Simulation summary

Formula, Symmetry, Case, Functional, Remark, Result, lab value
sinoite (Si2N2O), -, +1% axial strain in the [100] direction, PET-MAD-S 1.6+D3(BJ) (machine-learned potential), without LO-TO splitting, ω_max(Γ) 1046 1/cm, -
GeSb2SeTe3, Imm2, -, GGA-PBE, -, E_form -0.04 eV per atom, -
ordered Hf0.25Zr0.75N, P4/mmm, +1.2% (001) biaxial strain, GGA-PBE, -, total density of states (TDOS) at EF 0.322 states/eV per atom; ⟨σ∥⟩ (tension positive) 6.361 GPa, -
strontium chromium nitride (Sr3CrN3), P63/m, -, vdW-DF-cx, -, computed electronic band gap 0.00 eV, -
GeSiO4, Cmmm, -, rigid-ion Morse (force field), -, bulk modulus B0 295 GPa, -
Sn2Si3CGe4, R3m, +3% (0001) biaxial strain, GGA-PBEsol, -, volume per atom 22.7 Å3/atom, -
CuAlAsBr, I212121, -, GGA-PBE, doubtful, ⟨ε∞⟩ 7.523; orientationally averaged refractive index in the long-wavelength limit 2.743, -
InGa7Se7S, P3m1, +1% axial strain in the [11-20] direction, PBE+D3(BJ), -, lattice constant a 3.791 Å; cell length c 31.95 Å; mass density 4.930 g/cm³; ⟨dNN⟩ 2.477 Å; minimum first-shell coordination distance d_min of Se 2.484 Å; longest Se bond length in the first coordination shell 2.494 Å, -
indium fluoride (InF3), R-3c, -, GW (G0W0 from PBE), -, computed electronic band gap 7.19 eV, band gap = 8.2 eV
indium gallium oxide (InGaO3), R32, -1.2% (0001) biaxial strain, GGA-PBE, -, computed minimum direct band gap 1.631 eV, "unstrained InGaO3 (β-Ga2O3 type, C2/m): band gap = 3.3 eV (approximate)"
cadmium cobalt telluride (CdCoTe2), Cm, -, GGA-PBEsol, -, average DOS within approximately ±0.4 eV of the Fermi level 0.860 states/eV per atom; maximum atom-resolved spin moment 1.526 μ_B, -
Ta2Nb3CN4, Amm2, -, PET-OMat-S (machine-learned potential), without LO-TO splitting, ω_max(Γ) 640 1/cm, -
Cr3MnGaSn intermetallic, P4mm, lattice fixed to that of Cr3MnGaAl, GGA-PBE, -, average DOS within approximately ±0.2 eV of the Fermi level 0.793 states/eV per atom, -
HfZrVN3, I4mm, -, r²SCAN, doubtful, maximum atom-resolved spin moment 1.998 μ_B, -
NbMoAs2, P-6m2, -, GGA-PBEsol, -, computed electronic band gap 0.00 eV, -
palladium platinum germanide (PdPt3Ge4), Pm, -, GGA-PBE, -, average DOS within approximately ±0.2 eV of the Fermi level 0.261 states/eV per atom, -
zinc-blende InSb, F-43m, at p = 8 GPa, GGA-PBE, -, volume per atom 31.5 Å3/atom, InSb (F-43m) at ambient pressure: volume = 33.85 Å³/atom (diffraction)
LiCH3O3, Pna21, -0.5% (001) biaxial strain, MACE-MPA-0+D3(BJ) (machine-learned potential), -, lowest zone-centre optic mode frequency (negative when imaginary) 43.13 1/cm, -
cobalt magnesium oxide (CoMg5O6), P3m1, -, GGA-PBE, -, maximum atom-resolved spin moment 2.562 μ_B, -
Ta2VAl9 intermetallic, Fmmm, -, GGA-PBEsol, -, volume per atom 15.4 Å3/atom, -
AuCuSn2 intermetallic, P-3m1, -1.2% axial strain in the [0001] direction, TPSS, -, computed electronic band gap 0.00 eV, -
ordered Si0.3Ge0.7, Cm, -, GFN1-xTB (tight binding), -, bulk modulus B0 74 GPa, -
zinc hafnium tin oxide (Zn2HfSnO6), R3, -0.5% axial strain in the [0001] direction, GGA-PBE, -, mean transverse normal strain 0.121 %, -
NiAs-type TiSb, P63/mmc, +3% uniaxial strain along [0001], AM05, -, computed electronic band gap 0.00 eV, -